First-principles data

Calculations on La5Al4Br4 (I4/mcm) with r2SCAN+rVV10 yield a mean atomic volume of 26.6 Å^3/atom. In experiments on it, the volume is 26.61 Å³/atom (diffraction).